DFT results

Q: What does HSE06+D3 give for FeBr2 (Pnnm)?
A: The atomic volume is 23.8 Å³ per atom.
When FeBr2 (P-3m1) is measured, the volume is 25.63 Å³/atom (293 K, diffraction).

Q: What does DFT (r2SCAN) give for AuO4Pt (P2_1/c, No. 14)?
A: The atomic volume is 11.1 Å³ per atom.

Task: estimate the DFT (r2SCAN) result for Cd2O5Zn3 (P4/mmm, No. 123).
Answer: atomic volume 11.8 Å³ per atom

Q: What does PET-MAD, harmonic, on a structure that the potential relaxed and DFT didn't give for CuSiV (P4/nmm, No. 129)?
A: The minimum optical mode frequency at Γ from a machine-learning force field (MLFF, imaginary modes negative) is 155 cm⁻¹, the highest Γ-point phonon frequency without LO-TO splitting (machine-learning potential) is 413 cm⁻¹, the lowest vibrational wavenumber among modes that double the unit cell (machine-learned force field, negative when imaginary) is 65 cm⁻¹, the wavenumber of the largest imaginary mode from a machine-learned force field (written as negative, 0 if absent) is 0 cm⁻¹, the highest phonon frequency from a machine-learned interatomic potential is 437 cm⁻¹ and the mean phonon frequency ⟨ω⟩ (MLIP) is 252 cm⁻¹.